With r2SCAN meta-GGA, we obtain for FGeNaO2 (Pna2_1, #33) a volume of 10 Å³ per atom. With r2SCAN meta-GGA, we obtain for Cr2KO4 (P2_1/m, #11) a largest atomic moment of 2.11 μB, a magnetisation of 0.63 T, a size of the spin polarisation at Fermi level of 100 % and a lead of parallel spins over the best other order of 0.0 meV per magnetic atom. Calculations on Bi2CdRa2 (Ibam, #72) with r²SCAN+rVV10 yield a bulk modulus of 30 GPa. Calculations on K3Lu8Na3O15 (C2/m, #12) with r²SCANh yield a density of 7.34 g/cm³ and an energy above competing phases of 44 meV/atom. With optB86b-vdW, we obtain for beta-tellurium monoiodide a net magnetic moment of 0.0 μB per atom. Calculations on AgAuF8 (C2/m, #12) with GGA-PBE yield a formation energy of -0.8 eV per atom. With r2SCAN meta-GGA, we obtain for CrO5PTi (C2/c, #15) a theoretical least direct gap of 0.61 eV. With r²SCAN+rVV10, we obtain for AlCoH2O4 (P2_1/m, #11) a density of 4.42 g/cm³, an energy above competing phases of 22 meV/atom and a cohesive energy of 5.00 eV/atom. With r²SCAN+rVV10, we obtain for Br6Li2Tc (P312, #149) a formation energy of -1.1 eV per atom. With HSEsol, we obtain for MgN2SrZn (P-3m1, #164) a volume of 13 Å³ per atom. Calculations on IrNi3Th4 (Pmc2_1, #26) with r2SCAN meta-GGA yield a formation energy of -0.6 eV per atom. Calculations on cobalt chromate (CoCrO4) (Cmcm, #63) with GGA-PBE yield a formation energy of -1.4 eV per atom. As measured, K2P2Pd (Cmcm) has a volume of 26.05 Å³/atom (diffraction). With GGA-PBE, we obtain for K2P2Pd (Cmcm, #63) a volume of 28 Å³ per atom. Calculations on beta-lithium nitride (temperature: 300, doping: 21) with a constant relaxation time in r²SCAN yield a Seebeck coefficient with 10²¹ holes per cm³ at 300 K from the bands alone of 90 μV/K. Calculations on β′-Mg7Y with GGA-PBE yield a bulk modulus of 38 GPa. When SrIBr (Pnma) is measured, the optical gap is 5.7 eV (78 K). With HSE06 hybrid DFT, we obtain for strontium bromide iodide (SrIBr) (Pnma, #62) a theoretical least direct gap of 4.96 eV. With r2SCAN meta-GGA, we obtain for CsLi2P (Pmmn, #59) a volume of 25 Å³ per atom. Calculations on NbO6V2 (P4_2/mnm, #136) (transition: Curie) with PBE force theorem, Monte Carlo yield a Curie temperature by the force theorem of 406 K. Calculations on EuLu2O4 (Pnma, #62) with r2SCAN meta-GGA yield a shear modulus of 76 GPa and a Young's modulus of 191 GPa. Experimentally, LuN (Fm-3m) has a density of 11.6 g/cm³ (cubic, 298 K). With r²SCAN+rVV10, we obtain for NaCl-type lutetium nitride a density of 11.92 g/cm³, an energy above competing phases of -755 meV/atom and a cohesive energy of 6.85 eV/atom. With PBE0, we obtain for HfO6Sr2Th (R3, #146) a theoretical least direct gap of 6.81 eV, a density of 7.31 g/cm³ and an energy above competing phases of 74 meV/atom. When Ba3In2O6 (I4/mmm) is measured, the band gap is 2.8 eV (tetragonal, powder). With GGA-PBE, we obtain for Ba3In2O6 (I4/mmm, #139) a theoretical band gap of 1.0 eV. As measured, CuBr (F-43m) has a density of 5.06 g/cm³ (sphalerite) and a cohesive energy of 132.8 kcal/mol. With r2SCAN meta-GGA, we obtain for γ-copper(I) bromide (F-43m, #216) a density of 5.28 g/cm³, an energy above competing phases of 48 meV/atom and a cohesive energy of 2.94 eV/atom. With r2SCAN meta-GGA, we obtain for F5O2Pb2V (P-1, #2) a formation energy of -2.6 eV per atom.